{"compound": "GeSb2SeTe3", "space_group": "R3m", "system": "As substituting for Se, under -1.5% of biaxial strain in the (0001) plane (on the ordered crystal's own axes), 1 in 4", "method": "DFT (LDA)", "remark": "doubtful: it includes the strain energy of another functional's geometry", "substitution energy [eV]": 0.52}
{"compound": "rhombohedral CrBr3", "system": "free-standing 2D crystal, 2 layers", "method": "rev-vdW-DF2", "electron affinity [eV]": 4.91}
{"compound": "beta-Ge3N4", "space_group": "P63/m", "system": "neutral F interstitial, 28-atom cell, N-rich", "method": "r2SCAN+D3(BJ)", "remark": "doubtful: it includes the strain energy of another functional's geometry", "formation energy [eV]": -0.67}
{"compound": "CsCl-type IrAl", "system": "Al(Ir)[0], 32-atom cell, Al-rich", "method": "DFT-PBE", "remark": "doubtful: it includes the strain energy of another functional's geometry", "formation energy [eV]": 0.29}
{"compound": "ordered Zr0.5Ti0.5Cl4", "space_group": "#3", "method": "PBE+D3(BJ)", "mean distance from Zr to its 6 nearest neighbours [Å]": 2.491, "mean distance from Ti to its 6 nearest neighbours [Å]": 2.381}
{"compound": "Sc1 Th1", "space_group": "#123", "method": "r2SCAN+rVV10", "remark": "doubtful: the cell and its end members may not have kept one structure", "energy of mixing from Th and Sc in the Fm-3m structure [meV/atom]": -7.758}
{"compound": "θ-Al2O3", "space_group": "#12", "experimental value": "volume = 9.37 Å³/atom (diffraction)", "method": "DFT-PBE", "volume [Å³ per atom]": 9.7}
{"compound": "Al3 As7 Ga4", "space_group": "#160", "system": "V(As)[0] (site 6 of 7), 56-atom cell", "method": "DFT (r2SCAN)", "remark": "doubtful: the moment doesn't fit the electron count, so bands are partly filled on this k-mesh", "computed gap between filled and empty levels [eV]": 0.000}
{"compound": "ordered Ba0.5Sr0.5HfO3", "space_group": "#225", "method": "DFT (r2SCAN)", "remark": "doubtful", "hole mass (harmonic mean over directions) [m_e]": 1.257}
{"compound": "VW2Si6", "space_group": "Immm", "system": "(001) surface, 14.3 Å film", "method": "DFT-PBEsol", "work function [eV]": 4.91}
{"compound": "In4Te2SeS", "space_group": "Cm", "system": "sheet, 1 layer", "method": "r2SCAN+D3(BJ)", "remark": "doubtful", "electron affinity [eV]": 4.09}
{"compound": "ordered Ta0.5Nb0.5C", "space_group": "#6", "method": "DFT (r2SCAN)", "mean distance from C to its 5 nearest neighbours [Å]": 2.201}
{"compound": "N2 Sc1 Y1", "space_group": "#123", "system": "(110) surface, 11.8 Å film", "method": "DFT-PBE", "electron affinity [eV]": 3.12}
{"compound": "orthorhombic SnSe", "space_group": "#62", "experimental value": "a = 11.516, b = 4.151, c = 4.446 Å (295 K, powder XRD, on the paper's own axes)", "method": "rVV10", "lattice constant a [Å]": 11.92, "lattice constant b [Å]": 4.257, "lattice constant c [Å]": 4.548}
{"compound": "Cr1 Mo1 O12 W2", "space_group": "#25", "method": "DFT (r2SCAN)", "density of states within about 0.4 eV of the Fermi level [states/eV per atom]": 0.101}
{"compound": "C1 N4 Nb5", "space_group": "#87", "system": "(110) surface, 14.8 Å film", "method": "DFT-PBE", "computed band gap [eV]": 0.00}
{"compound": "MgCdSnGeO6", "space_group": "R3", "method": "MACE-MPA-0 (machine-learned potential)", "volume [Å³ per atom]": 11.3}
{"compound": "S1 Sn3 Te2", "space_group": "#164", "system": "Te(S)[0], 24-atom cell, from the pure elements", "method": "LAK", "remark": "doubtful: it includes the strain energy of another functional's geometry", "formation energy [eV]": 0.89}
{"compound": "ordered Sn0.25Si0.25Ge0.5", "space_group": "#156", "method": "DFT-PBEsol", "density [g/cm³]": 4.896, "mean distance to the nearest neighbour [Å]": 2.469, "lattice constant a [Å]": 4.101, "lattice constant c [Å]": 6.803, "mean distance from Si to its 4 nearest neighbours [Å]": 2.462, "mean distance from Ge to its 4 nearest neighbours [Å]": 2.527}
{"compound": "SrPtGe3", "space_group": "I4mm", "system": "neutral Sr vacancy, 25-atom cell", "method": "DFT-PBEsol", "mean outward shift of the defect site's first shell of neighbours [Å]": -0.032, "largest shift of a host atom [Å]": 0.088}
{"compound": "BiSbI6", "space_group": "P312", "system": "sheet, 3 layers", "method": "PBE+D3(BJ)", "electron affinity [eV]": 4.03}
{"compound": "face-centered cubic Pd", "system": "(110) surface, 4.2 Å film", "experimental value": "Pd (fcc, Fm-3m): mean surface energy = 2.1 J/m²", "method": "DFT-PBE", "surface energy [J/m²]": 1.60}
{"compound": "Bi1 Lu1 O1 S2", "space_group": "#129", "method": "r2SCAN+D3(BJ)", "lattice constant a [Å]": 3.855, "lattice constant c [Å]": 13.93, "density [g/cm³]": 7.445, "mean distance to the nearest neighbour [Å]": 2.441, "mean spacing of the layers [Å]": 13.93}
{"compound": "ordered Sb2Se1.5Te1.5", "space_group": "#12", "system": "free-standing 2D crystal, 1 layer", "method": "PBE+D3(BJ)", "ionization energy [eV]": 5.08}
{"compound": "w-BN", "system": "(11-20) surface, 7.7 Å film", "method": "non-SCC DFTB+LJ (tight binding)", "surface energy [J/m²]": 1.46}
{"compound": "ZnHgSSe", "space_group": "P3m1", "system": "(11-20) surface, 8.3 Å film", "method": "DFT-PBE", "electron affinity [eV]": 4.48}
{"compound": "Cd1 Ge1 P2", "space_group": "#160", "system": "Al(Ge), 1 in 7", "method": "PET-OMat-S (machine-learned potential)", "substitution energy [eV]": -1.00}
{"compound": "Ca1 Cd1 Pt2 Sr1", "space_group": "#44", "system": "(010) surface, 5.8 Å film", "method": "DFT-PBE", "remark": "doubtful: it includes the strain energy of another functional's geometry", "surface energy [J/m²]": 0.79}
{"compound": "B1 Ca1 Ge1 P1", "space_group": "#129", "system": "(100) surface, 6.0 Å film", "method": "DFT-PBEsol", "mean distance to the nearest neighbour [Å]": 2.212, "distance between the film's outermost nuclei [Å]": 4.394, "shortest distance between two atoms [Å]": 1.822}
{"compound": "TaPt3", "space_group": "Pmmn", "system": "(100) surface, 4.6 Å film", "method": "CHGNet 0.3.0 (machine-learned potential)", "surface energy [J/m²]": 0.84}
{"compound": "epsilon-HfH2", "space_group": "#139", "system": "V(H)[0], 48-atom cell, H-rich", "method": "optB86b-vdW", "remark": "doubtful: it includes the strain energy of another functional's geometry", "formation energy [eV]": 0.66}
{"compound": "ordered Ge1.5Si1.5N4", "space_group": "#174", "system": "O(N) (next to 3 Si), 1 in 16", "method": "PBE+D2", "remark": "doubtful: it includes the strain energy of another functional's geometry", "substitution energy [eV]": 0.59}